Simulation summary

| formula | symmetry | system | functional | remark | result | lab value |
|---|---|---|---|---|---|---|
| ordered W₀.₅Mo₀.₅Se₂ | - | two-dimensional crystal | HSE06@PBE | - | theoretical minimum vertical band gap 2.052 eV | - |
| cubic GaP | - | - | PET-MAD-S 1.6 (machine-learned potential) | - | volume 20.2 Å3/atom | volume = 20.24 Å³/atom (diffraction) |
| GaAlO₃ | Cm, monoclinic | - | SevenNet-l3i5 (machine-learned potential) | - | volume 10.3 Å3/atom | - |
| TaMo₂ReS₈ | Pmm2, orthorhombic | - | PET-MAD-S 1.6+D3(BJ) (machine-learned potential) | - | volume 18.0 Å3/atom | - |
| NaH | Fm3̄m, cubic | biaxial ε∥ = -2.25%, (001) plane | PBE+D4 | without LO-TO splitting | highest-frequency Γ mode without LO–TO splitting 601 cm⁻¹ | unstrained NaH (Fm-3m): highest zone-centre phonon = 500.3 cm⁻¹ (powder, zone-centre TO phonon) |
| BiSb₃S₃Te₃ | R3m, rhombohedral | -2% axial strain in the [100] direction | PBE+D3(BJ) | - | volume 27.7 Å3/atom | - |
| Na₈InHg₃Pb₄ | P6̄m2, hexagonal | biaxial ε∥ = +1.5%, (0001) plane | r²SCAN | doubtful: it includes the strain energy of another functional's geometry | energy difference ΔE with respect to the unstrained lattice 9.210 meV per atom | - |
| spinel MgRh2O4 | Fd-3m | - | r²SCAN | - | lattice parameter along the a axis 8.551 Å; density ρ 6.248 g cm⁻³; mean nearest-neighbour (NN) spacing 2.014 Å | a = 8.53 Å (spinel) |
| VS₂ | P3̄m1, trigonal | - | LDA (VWN) | - | electronic density of states near the Fermi level (within about 0.2 eV) 0.681 states/eV per atom; average Fermi velocity 3.453 10⁵ m/s | - |
| InCu₃O₂ | Pmma, orthorhombic | - | revPBE | - | volume 16.5 Å3/atom | - |
| NiCo₂S₄ | Fd3̄m, cubic | +0.8% axial strain in the [110] direction | PET-OMat-S (machine-learned potential) | - | volume 14.6 Å3/atom | - |
| Ti₃IrSi₄ | Pm, monoclinic | - | PET-OMat-S (machine-learned potential) | - | E_f -0.63 eV atom⁻¹ | - |
| Fe | I4/mmm, tetragonal | biaxial ε∥ = -3.6%, (110) plane | GGA-PBEsol | - | electronic density of states near the Fermi level (within about 0.4 eV) 1.401 states/eV per atom; largest local magnetic moment (spin contribution) 0.985 Bohr magnetons; energy difference ΔE with respect to the unstrained lattice 31.59 meV per atom; avg. in-plane stress (+ = tension) -14.21 GPa | unstrained Fe (γ (fcc)): ordered moment = 0.7 μB (for Fe, precipitates in fcc copper, 1.5-4.6 K, neutron diffraction) |
| Ti6V13Ga7 | R-3m | - | GGA-PBE | - | E_f -0.09 eV atom⁻¹ | - |
| BaSrZrNbO₆ | P4mm, tetragonal | - | SevenNet-0 (machine-learned potential) | - | lowest q = 0 optical phonon frequency ν_opt (minus sign if imaginary) 32.23 cm⁻¹ | - |
| TiTa₂MoCo₈ | P3m1, trigonal | - | MACE-MPA-0 (machine-learned potential) | - | single-crystal elastic constant C44 60.47 GPa; VRH Poisson's ratio 0.338; aggregate compressional wave velocity VP 5.247 km/s; polycrystalline transverse sound velocity 2.596 km/s; Debye temperature (elastic) 373.6 K | - |
| sudburyite (PdSb) | P6₃/mmc, hexagonal | - | PET-OMat-S (machine-learned potential) | - | volume 21.1 Å3/atom | volume = 20.10 Å³/atom (diffraction) |
| BaPbSO6 | F-43m | - | MACE-MPA-0 (machine-learned potential) | - | bulk elastic modulus 32 GPa | - |
| ordered Ge₁.₅Si₁.₅N₄ | R3, rhombohedral | - | BLYP | doubtful | reciprocal of the direction-averaged inverse hole effective mass 1.587 m_0 | - |
| La3Pt3Sb4 | I-43d | on the lattice of La3Pt3Bi4 | r²SCAN | - | mean nearest-neighbour (NN) spacing 2.921 Å; mean distance between the antimony site and the 3 closest atoms 2.831 Å | - |
| PtNi₃Ge₄ | Cmmm, orthorhombic | - | GGA-PBEsol | - | lowest q = 0 optical phonon frequency ν_opt (minus sign if imaginary) -60.92 cm⁻¹ | - |
| Ag₂PdSn | P3m1, trigonal | - | PBE+rVV10L | - | electronic density of states near the Fermi level (within about 0.2 eV) 0.315 states/eV per atom | - |
| tetragonal Pt₂Si | - | +1.2% axial strain in the [100] direction | GGA-PBEsol | - | lowest q = 0 optical phonon frequency ν_opt (minus sign if imaginary) 139.2 cm⁻¹ | - |
| PdNi3 | C2/m | +0.8% uniaxial strain along [001] | GGA-PBE | - | volume 12.1 Å3/atom | - |
| Ba₂RuTaO₆ | Fm3̄m, cubic | - | LDA | doubtful: it includes the strain energy of another functional's geometry | E_f -2.88 eV atom⁻¹ | - |
| CoSBr | Pmmn, orthorhombic | - | rev-vdW-DF2 | - | DOS at the Fermi level 0.277 states/eV per atom | - |
| ZnSiN2 | P3m1 | - | SevenNet-l3i5 (machine-learned potential) | - | Voigt–Reuss–Hill shear modulus 79.76 GPa; VRH-averaged elastic modulus E 208.5 GPa; single-crystal elastic constant C11 295.8 GPa; single-crystal elastic constant C12 141.2 GPa; single-crystal elastic constant C13 101.0 GPa; single-crystal elastic constant C33 341.8 GPa | - |
| CuFeP | P6̄2m, hexagonal | - | GGA-PBE | - | electronic density of states near the Fermi level (within about 0.2 eV) 0.514 states/eV per atom; spin polarisation in the vicinity of the Fermi level 7.08 %; largest local magnetic moment (spin contribution) 1.931 Bohr magnetons | - |
| zincblende GaN | F4̄3m, cubic | biaxial ε∥ = +1%, (001) plane | GW (G0W0 from LDA) | - | theoretical minimum vertical band gap 2.901 eV | unstrained GaN (zincblende, F-43m): band gap = 3.3 eV (low temperature) |
| ordered In₀.₂₅Ga₀.₇₅N | P3m1, trigonal | - | GGA-PBEsol | - | E_f -0.38 eV atom⁻¹ | - |
| hexagonal YAlO₃ | P6₃/mmc, hexagonal | biaxial ε∥ = +3%, (112̄0) plane | PET-OMat-S (machine-learned potential) | - | volume 12.4 Å3/atom | unstrained YAlO3 (P63/mmc): volume = 12.34 Å³/atom (diffraction) |
| ZnTe2O5 | Pbcn | - | MACE-MPA-0 (machine-learned potential) | - | bulk elastic modulus 61 GPa | - |